Nb7Mo [P4/mmm], +0.75% biaxial strain in the (110) plane / r²SCAN+D3(BJ) / density of states within about 0.2 eV of the Fermi level 1.232 states/eV per atom / energy relative to the unstrained cell 1.180 meV/atom / mean in-plane stress, positive in tension 1.152 GPa
WCo₆Al₅ intermetallic [Cmmm], spins alternating (001) planes / r2SCAN / net moment 0.0 μB per atom
U₂Zr intermetallic [P6/mmm] / SCAN / density of states within about 0.2 eV of the Fermi level 1.969 states/eV per atom / mean Fermi velocity 2.021 10⁵ m/s
TaCo₄Au intermetallic [F-43m] / PBEsol / density 13.97 g/cm³ / mean distance to the nearest neighbour 2.478 Å / lattice constant a 6.632 Å / mean distance from the Co site to its 6 nearest neighbours 2.345 Å
Mg₃Lu₄Ga intermetallic [P4/mmm] / PBEsol / volume 24 Å³ per atom
Zn4Hg3Se3Te4 [R3m] / Stillinger-Weber (force field) (remark: without LO-TO splitting) / top optical phonon 312 cm⁻¹
nickel antimonide Ni₇Sb [Fm-3m] / LDA / net moment 0.2 μB per atom
IrSnTe4 [P2/m] / OFR2 / density of states within about 0.2 eV of the Fermi level 0.375 states/eV per atom
lead iron niobium oxide Pb₂FeNbO₆ [Fm-3m], +1.6% uniaxial strain along [110] / optB86b-vdW+SOC (remark: not the ground state) / net moment 0.5 μB per atom
Ca₄F₄STe [Cmmm], +1.2% uniaxial strain along [010] / PBEsol / median energy of the optical transitions 5.660 eV / energy relative to the unstrained cell 0.650 meV/atom / uniaxial stress, positive in tension 1.211 GPa
KMoOsO6 [P312] / HSE06 / net moment 0.3 μB per atom
titanium vanadium indium boride TiV₃In₂B₂ [P3m1] / HSE06 / energy of formation -0.4 eV per atom
CoNi₃ intermetallic [I4/mmm] / r2SCAN / density of states within about 0.2 eV of the Fermi level 1.151 states/eV per atom / mean Fermi velocity 2.838 10⁵ m/s / spin polarisation near the Fermi level -76.11 % / largest spin moment on one atom 1.959 μB / orbital moment of the most magnetic element 0.082 μB [expt.: CoNi3 (alloy, Fm-3m): ordered moment 1.9 μB (for Co, neutron diffuse scattering)]
C₆H₄F₄Br₂N₂ [P-1] / r²SCAN+D3(BJ) / volume 13 Å³ per atom
Ta₃Pb intermetallic [I-42m], -3% biaxial strain in the (110) plane / r2SCAN / calculated band gap 0.0 eV [expt.: unstrained Ta3Pb (Pm-3n): band gap 0 eV (a metal, no gap)]
barium zirconium nitride BaZrN₂ [I-42d] / PBEsol / elastic Debye temperature 279.3 K